Pr2Zn3Ge6 (Cmcm): theory against experiment

Volume. Calculations give 19.94 Å³/atom with r²SCAN and 19.66 Å³/atom with r²SCAN+rVV10. Measurements give 19.79 Å³/atom (293 K, diffraction).